Simulation summary

We ran PBE0@PBE on α-GaLiO2 (R-3m) (+2.4% uniaxial deformation along [11-20]) and found that its calculated direct band gap is 6.379 eV. When unstrained GaLiO2 (orthorhombic, Pna21) is measured, the band gap is 5.6 eV. We ran DFT (PBEsol) on ordered Zr0.5Ti0.5N (P-6m2) (biaxial ε∥ = +0.75%, (0001) plane) (remark: without LO-TO splitting) and found that its ω_max(Γ) is 676 cm-1. We ran DFT (PBE) on Mn2LaGe2 (I4/mmm) (biaxial ε∥ = -3%, (001) plane) and found that its calculated bandgap energy is 0.00 eV. We ran PET-OMat-S (machine-learned potential) on 4H-Au (P63/mmc) (remark: without LO-TO splitting) and found that its ω_max(Γ) is 135 cm-1. We ran DFT-LDA on a sheet of Ge2P2Te and found that its lowest zone-centre optic mode frequency (negative when imaginary) is 11.97 cm-1. We ran revTPSS on NiRuCoSi6 (P3m1) (remark: doubtful: it includes the strain energy of another functional's geometry) and found that its enthalpy of formation is -0.44 eV per atom. When NbTa2Te6 (Cm) (biaxial ε∥ = -0.75%, (100) plane) is calculated with PBE+D3(BJ), the mean atomic volume is 24.9 A^3/atom. We ran DFT (PBE) on GaScYN3 (P3m1) and found that its mean atomic volume is 12.0 A^3/atom. We ran DFT (PBE) on TiHgNSb (P3m1) (6 GPa) and found that its lattice constant a is 3.972 Å, its length of lattice vector c is 6.242 Å, its crystal density is 7.483 g/cm^3, its mean NN distance is 2.141 Å, its minimum distance from Sb to its nearest neighbors is 2.674 Å and its largest Sb–ligand distance in the first coordination shell is 3.466 Å. When BiAg3 (Pm-3m) is calculated with PET-OMAD-S (machine-learned potential), the longitudinal sound velocity vl (polycrystalline) is 3.165 km s⁻¹, the polycrystalline transverse sound velocity is 1.431 km s⁻¹ and the θD from elastic constants is 178.2 K. When OsTl2Cl3Br3 (Fmm2) is calculated with SevenNet-l3i5 (machine-learned potential), the mean atomic volume is 30.5 A^3/atom. When LaN (Fm-3m) (lattice parameters set to PrN values) is calculated with DFT (PBE), the mean NN distance is 2.535 Å and the average distance from the La site to its 6 nearest neighbors is 2.535 Å. We ran r2SCAN meta-GGA on FeMgO2 (C2/m) (remark: not the ground state) and found that its average distance from the Fe site to its 6 nearest neighbors is 2.161 Å. When ordered CdS0.5Se0.5 (P-6m2) is calculated with PBEsol+D3(BJ), the calculated direct band gap is 0.292 eV. When Ti3PtSi4 (Pm) (-2% uniaxial strain along [001]) is calculated with DFT (PBEsol), the calculated bandgap energy is 0.00 eV. We ran AM05 on NbVO4 (I-4m2) and found that its calculated bandgap energy is 0.00 eV. We ran r2SCAN meta-GGA on a sheet of Sn4S5Se3 (+2.4% biaxial strain in its plane) (remark: doubtful) and found that its E_vac − E_VBM is 6.63 eV. We ran PET-OMat-S (machine-learned potential) on ordered Sc0.25Al0.75N (Cm) (biaxial ε∥ = -1%, (100) plane) and found that its E(ε) − E(0) is 2.254 meV per atom and its ⟨σ∥⟩ (tension positive) is -3.244 GPa. We ran DFT (PBEsol) on C2Si3 (Cm) (-3.6% uniaxial deformation along [100]) and found that its N(E) within ~0.2 eV of EF is 0.121 states/eV per atom, its E(ε) − E(0) is 14.51 meV per atom and its uniaxial stress σ (positive in tension) is -11.14 GPa. We ran rev-vdW-DF2 on orthorhombic SiSe2 and found that its lowest zone-centre optic mode frequency (negative when imaginary) is 54.17 cm-1. When TiO2-II (Pbcn) is calculated with r2SCAN meta-GGA, the harmonic mean of the directional hole effective masses is 1.536 m_0. In the lab, TiO2 (anatase, I41/amd) shows a hole mass of 0.8 m_e (298 K). When V2Cu3O8 (P-1) is calculated with r2SCAN meta-GGA, the net magnetization is 0.00 μ_B/atom. We ran rev-vdW-DF2 on ordered Ge0.25Sn0.75C (Pmm2) and found that its mean atomic volume is 15.7 A^3/atom. We ran PBE+D3(BJ) on InN (remark: without LO-TO splitting) and found that its ω_max(Γ) is 555 cm-1. Experimentally, InN (F-43m) has a highest zone-centre phonon of 457 cm⁻¹ (film, Raman scattering).